Simulation summary

Crystal	Symmetry	System	Functional	Remark	Result	lab value
SnO(SO4)	P-1	-	HSE06	-	theoretical smallest direct gap 4.42 eV; theoretical band gap in the presence of spin-orbit coupling 4.35 eV; calculated density 4.31 g cm⁻³; energy relative to competing phases 35 meV per atom	-
Ga2AsP	Pmc21	-	r²SCAN+rVV10	-	modulus of elasticity in shear 52 GPa; elastic modulus (E) 129 GPa	-
YTaO4	I41/amd	-	r2SCAN	-	calculated density 6.32 g cm⁻³; energy relative to competing phases 143 meV per atom; E_coh per atom 7.33 eV per atom	YTaO4 (phase not stated): density = 7.5 g/cm³ (Nb-activated phosphor)
WNiB	Pnma	(210) surface, no spin	PBEsol	-	surface formation energy 3.16 J/m2	-
CoGaSn intermetallic	F-43m	(110) face, treated as non-magnetic	r2SCAN	-	WF 4.55 eV	-
(011) CdPtO2(OH)2 surface	P21/c	-	r²SCAN+rVV10	-	surface formation energy 1.37 J/m2	-
BaSr4Si2Se4	P21/m	-	r2SCAN	-	bulk modulus B0 39 GPa	-
actinium gallium aluminum oxide Ac2GaAlO6	P4/mmm	-	r2SCAN	-	magnetic moment per atom 0.00 μB per atom	-
Na2MgPt3 intermetallic	P63/mmc	-	r2SCAN	-	modulus of elasticity in shear 43 GPa; elastic modulus (E) 112 GPa	-
PbIn15O24	R-3	-	HSE06	-	theoretical smallest direct gap 1.35 eV; theoretical band gap in the presence of spin-orbit coupling 0.88 eV; calculated density 7.27 g cm⁻³; energy relative to competing phases 19 meV per atom	-
YZrRe3Os intermetallic	P-6m2	(11-22) face	r2SCAN	-	surface formation energy 2.68 J/m2	-
barium manganese oxide Ba4MnO6	I4/mmm	-	r2SCAN	-	calculated density 6.22 g cm⁻³; energy relative to competing phases 19 meV per atom; E_coh per atom 5.28 eV per atom	-
molybdenum rhenium carbide Mo3Re2C	P4132	-	r2SCAN	-	formation enthalpy 0.00 eV per atom	-
10H-SiC	P3m1	-	HSE06	-	volume 10.3 Å^3/atom	volume = 10.34 Å³/atom (diffraction)
Mg2Ti2Ru intermetallic	I4/mmm	(001) face	r2SCAN	-	surface formation energy 0.70 J/m2	-
Y10Ga2TeS7	Pm	-	PBEsol	-	modulus of elasticity in shear 51 GPa; elastic modulus (E) 127 GPa	-
calcium lanthanum tin oxide CaLa2SnO6	R-3	(10-14) face	r2SCAN	perhaps lowered by a distortion	surface formation energy 0.96 J/m2	-
CsCl-type MgRh	Pm-3m	-	r²SCAN+rVV10	-	volume 14.6 Å^3/atom	volume = 14.88 Å³/atom (diffraction)
Cs4Mg3H10	I4/mmm	-	r²SCAN+rVV10	-	formation enthalpy -0.34 eV per atom	-
cadmium chloride CdCl2	P42/mnm	(110) face	HSE06, as a correction to r²SCAN+rVV10	-	ionization energy (HSE06) 8.89 eV; electron affinity (EA) from the HSE06 hybrid functional 4.94 eV	-
(0001) CsBC8 surface	P63/mmc	-	r2SCAN	-	WF 1.07 eV	-
manganese vanadium sulfide Mn3VS4	R-3m	-	r²SCAN+rVV10	-	volume 16.7 Å^3/atom	-
W2SeS3	Pbcm	-	HSE06	-	theoretical band-gap energy 1.52 eV	-
cadmium indium aluminum sulfide Cd5In6Al4S20	I-4	-	r²SCAN+rVV10	-	magnetic moment per atom 0.00 μB per atom	-